Calculated properties

Formula & Space group & Case & observed & Theory & Remark & Result \\
\hline
As1 Li1 Se2 & Cm & - & As1 Li1 Se2 (Cc): band gap 1.11 eV (powder) & PBEsol & - & calculated band gap E$_{g}$ 0.4 eV \\
Mo1 S2 Se2 W1 & P-6m2 & 2 + 2 superlattice & Mo1 S2 Se2 W1 (alloy, P63/mmc): optical gap 1.74 eV (nanostructure, UV-Vis absorbance) & LDA & - & calculated band gap E$_{g}$ 0.6 eV \\
Co-Cu-Al-In compound Co$_{2}$Cu$_{2}$AlIn & P3m1 & 1 + 1 superlattice & - & SevenNet-0 (machine-learned potential) & - & E$_{f}$ 0.2 eV per atom \\
yttrium scandate (YScO$_{3}$) & P6$_{3}$/mmc & - & - & PBE & - & electron effective mass m* 0.93 m₀ \\
tungsten dioxide (WO$_{2}$) & - & two-dimensional structure & - & rev-vdW-DF2 & - & E$_{f}$ -2.0 eV per atom \\
TaTiB$_{4}$ (tantalum titanium boride) & P6/mmm & 1 + 1 superlattice & - & PBE & - & calculated band gap E$_{g}$ 0.0 eV \\
S1 Se2 Sn4 Te1 & Pmmm & - & - & HSEsol & - & calculated band gap E$_{g}$ 0.0 eV \\
ordered InTe$_{0.5}$Se$_{0.5}$ & - & two-dimensional structure, two layers, parallel, Se over Te & - & SevenNet-l3i5+D3(BJ) (machine-learned potential) & - & interlayer binding energy of the bilayer 0.158 J/m^2 \\
Ge1 S1 Se1 & - & two-dimensional structure, two layers, turned 180°, S over Se & - & LDA & - & interlayer binding energy of the bilayer 0.084 J/m^2 \\
Pt4 S3 Se4 Te1 & P3m1 & - & - & r2SCAN & - & electronic DOS in a window of about ±0.4 eV centered on the Fermi energy 0.518 states/eV per atom \\
Ni-Co compound Ni$_{4}$Co & I4/m & - & - & PBEsol & - & electronic DOS in a window of about ±0.4 eV centered on the Fermi energy 1.334 states/eV per atom; degree of spin polarisation around E$_{F}$ -65.13 %; largest atomic spin magnetic moment 1.705 μB \\
AlGaPSb & Pm & 2 + 2 superlattice & - & PBE & - & E$_{f}$ -0.3 eV per atom \\
Y$_{4}$AlInN$_{6}$ (yttrium aluminum indium nitride) & Pmmn & 2 + 2 superlattice & - & PBE & - & density 5.932 g/cc; nearest-neighbor distance averaged over all atoms 2.329 Å; unit-cell edge length a 3.354 Å; length of lattice vector b 4.857 Å; lattice parameter c 19.98 Å; mean bond length at the In site for 6-fold coordination 2.405 Å \\
C1 N1 Ta1 Zr1 & R3m & - & - & PBE & doubtful: it includes the strain energy of another functional's geometry & E$_{f}$ -1.2 eV per atom \\
Se1 Te1 Zr1 & - & two-dimensional structure, two layers, parallel, Te over a hollow & - & r2SCAN & doubtful: the smearing may have much effect on the result & valence band maximum below the vacuum level 5.6 eV \\
C1 Hf1 N1 Ti1 & P3m1 & 1 + 1 superlattice & - & RPBE & - & electronic DOS in a window of about ±0.4 eV centered on the Fermi energy 0.365 states/eV per atom \\
ordered Hg$_{0.5}$Zn$_{0.5}$S & P6$_{3}$mc & - & - & PET-OMat-S (machine-learned potential) & - & shear modulus (VRH average) 24.13 GPa; VRH-averaged elastic modulus E 63.56 GPa; C$_{11}$ 85.50 GPa; C$_{12}$ 42.51 GPa; C$_{13}$ 38.56 GPa; C$_{33}$ 113.8 GPa \\
Ni1 O1 S1 & - & two-dimensional structure & - & rev-vdW-DF2 & doubtful & valence band maximum below the vacuum level 5.7 eV \\
InGaO$_{3}$ (indium gallium oxide) & R3c & - & - & SevenNet-l3i5 (machine-learned potential) & - & E$_{f}$ -1.7 eV per atom \\
Hf2GeSiO8 & Cmmm & - & - & MACE-MPA-0 (machine-learned potential) & - & bulk modulus B 212 GPa \\
PdRuCo8 & P2/m & 1 + 1 superlattice & - & optB86b-vdW & doubtful: it includes the strain energy of another functional's geometry & E$_{f}$ 0.1 eV per atom \\
Ti-Co-Cu compound Ti$_{2}$CoCu & P4/nmm & - & - & PET-OMat-S (machine-learned potential) & - & shear modulus (VRH average) 61.49 GPa; VRH-averaged elastic modulus E 160.8 GPa; C$_{11}$ 202.4 GPa; C$_{12}$ 111.7 GPa; C$_{13}$ 109.3 GPa; C$_{33}$ 187.9 GPa \\
Mg2ZnAs2 & P-4m2 & - & - & PBE & - & density 4.355 g/cc; nearest-neighbor distance averaged over all atoms 2.611 Å; unit-cell edge length a 3.923 Å; lattice parameter c 6.539 Å; mean bond length at the Zn site for 4-fold coordination 2.550 Å \\
Mg2CdZnS4 & C2/m & - & - & PBEsol & - & E$_{f}$ -1.0 eV per atom \\
Al3 As2 Ga3 P2 Sb2 & Pm & 1 + 1 superlattice & - & PET-OMAD-S (machine-learned potential) & - & E$_{f}$ -0.3 eV per atom \\
ordered PbGe$_{0.5}$Sn$_{0.5}$ & P-4m2 & - & - & LDA & - & volume 32 Å^3/atom \\
As1 Br1 Zr1 & - & two-dimensional structure, two layers, turned 180°, As over As & - & LDA & doubtful & valence band maximum below the vacuum level 4.7 eV \\
Au3 Br1 P1 Rb1 & P3m1 & - & - & PBEsol & - & E$_{f}$ -0.3 eV per atom \\
C1 Hf2 N3 Zr2 & C2/m & 2 + 2 superlattice & - & optB86b-vdW & - & electronic DOS in a window of about ±0.4 eV centered on the Fermi energy 0.282 states/eV per atom \\
PtRuNi2Si2Ge2 & Pm & 1 + 1 superlattice & - & PBE & - & volume 14 Å^3/atom \\
BaSrTi2O6 & P4/mmm & 2 + 2 superlattice & - & r2SCAN & - & density 5.588 g/cc; nearest-neighbor distance averaged over all atoms 2.131 Å; unit-cell edge length a 3.956 Å; lattice parameter c 15.83 Å; mean bond length at the Ba site for 12-fold coordination 2.821 Å; mean bond length at the Sr site for 12-fold coordination 2.774 Å \\
As1 Ga3 P1 Sb1 & Imm2 & - & - & PBEsol & doubtful: the gap is so narrow that the bands may be inverted & electron effective mass m* 0.03 m₀ \\